Simulation summary

r²SCAN run on EuV2Al20 in Fd-3m finished: volume = 16.3 Å³ per atom [measured: volume = 16.85 Å³/atom (diffraction)]
r²SCAN run on Y4Ga5Ge2 in P2/m finished: states at the Fermi level = 0.45 per eV per atom